monoclinic C<sub>8</sub>H<sub>18</sub>N<sub>2</sub>O<sub>4</sub> in C2/m, No. 12, at 6 GPa
functional: HSE12
calculated band-gap energy: 6.8 eV

monoclinic InAl<sub>3</sub>Ga<sub>4</sub>As<sub>6</sub>Sb<sub>2</sub> in Cm, No. 8, +1.2% strain applied along the [100] axis
functional: DFT-r2SCAN
volume per atom: 25 Å³ per atom

orthorhombic Al<sub>6</sub>Cu<sub>5</sub> in Immm, No. 71
functional: BEEF-vdW
D(E) averaged from about 0.4 eV below to about 0.4 eV above E<sub>F</sub>: 0.293 states/eV per atom

trigonal BaGe<sub>2</sub> in P-3m1, No. 164
functional: WC
D(E) averaged from about 0.2 eV below to about 0.2 eV above E<sub>F</sub>: 0.095 states/eV per atom

Cu2MnSnS4 in Fmm2
functional: AM05
largest single-site spin moment (m<sub>max</sub>): 4.108 μB
expt.: Cu2MnSnS4 (I-42m): ordered moment 4.28 μB (single crystal, for Mn, 2 K, single-crystal neutron diffraction)

trigonal Zn<sub>5</sub>SnTe<sub>6</sub> in P3m1, No. 156
functional: SevenNet-l3i5 (machine-learned potential)
volume per atom: 32 Å³ per atom

tetragonal zircon BiVO4 in I41/amd, +1.6% biaxial strain in the (100) plane
functional: DFT-HSE06
volume per atom: 15 Å³ per atom
expt.: unstrained BiVO4 (I41/amd): volume 14.63 Å³/atom (diffraction)

paraelectric NbLiO<sub>3</sub> in R-3c, No. 167
functional: SevenNet-l3i5 (machine-learned potential)
volume per atom: 11 Å³ per atom
expt.: volume 10.29 Å³/atom (diffraction)